Calculated properties

AlSiTe3 in P-31m
functional: HSE06
theoretical band gap: 1.7 eV

InZrCl4F in C2/m
functional: HSE06
theoretical band gap: 3.7 eV

LiRhCuGe in Pnma
functional: r2SCAN
theoretical band gap: 0.0 eV

KVW3O12 in R3
functional: r2SCAN
theoretical band gap: 3.2 eV

Cu6W5S10Br6 in Cm
functional: HSE06
theoretical band gap: 2.2 eV

NaSn2Br5 in P2_1/m
functional: HSE06
theoretical band gap: 3.0 eV

Ge2SiO4(BO3) in P1
functional: HSE06
theoretical band gap: 5.2 eV

HgCdS2 in Ibam
functional: HSE06
theoretical band gap: 2.9 eV

Tl2Sr2(CO3)3 in I2_13
functional: HSE06
theoretical band gap: 4.8 eV

NaCaBe2As4 in P4mm
functional: r²SCAN+rVV10
theoretical band gap: 0.0 eV

AgNbCl6 in R3
functional: HSE06
theoretical band gap: 2.6 eV

LaScH6 in R-3
functional: r²SCANh
theoretical band gap: 1.7 eV

LaNb4O6 in P4/mmm
functional: r2SCAN
theoretical band gap: 0.0 eV

SrSnS2 in Pm
functional: vdW-DF3-opt2
theoretical band gap: 0.3 eV

Y2CTe in R-3m
functional: HSE06
theoretical band gap: 0.0 eV

Li3SbTe3 in R3m
functional: HSE06
theoretical band gap: 1.8 eV

AlPO4 in I-4
functional: HSE06
theoretical band gap: 7.5 eV
experiment: AlPO4 (phase not stated): optical gap = 8.1 eV

SrCdSiS4 in Ama2
functional: r²SCAN+rVV10
theoretical band gap: 3.2 eV
experiment: band gap = 3.61 eV (orthorhombic layered, powder, UV-vis-NIR diffuse reflectance)

Y2AsO3F3 in P-1
functional: HSE06
theoretical band gap: 5.5 eV

Nb2OCl7 in Cm
functional: HSE06
theoretical band gap: 2.2 eV

K2CuVSe4 in Fddd
functional: r2SCAN
theoretical band gap: 0.8 eV

LiZnSiPN4 in Pc
functional: HSE06
theoretical band gap: 5.5 eV

antimony(III) oxide in Pccn
functional: HSE06+D3
theoretical band gap: 2.7 eV
experiment: optical gap = 3.3 eV (orthorhombic)

RbMgPS4 in I222
functional: G0W0 with spin-orbit coupling
theoretical band gap: 5.2 eV

LuYO2Cl2 in P4mm
functional: HSE06
theoretical band gap: 6.4 eV

Na3(N3)2F in Immm
functional: HSE06
theoretical band gap: 5.6 eV

Tl3In3TeS2 in P31m
functional: HSE06
theoretical band gap: 0.7 eV

Cu2CdBr4 in I-4
functional: HSE06
theoretical band gap: 2.3 eV

AgCdI3 in R-3
functional: HSE06
theoretical band gap: 2.9 eV

KAu3S2 in P-3m1
functional: HSE06
theoretical band gap: 2.3 eV

V3IrB4 in Pmmm
functional: r2SCAN
theoretical band gap: 0.0 eV

alpha-lithium nitridovanadate
functional: evGW0
theoretical band gap: 4.3 eV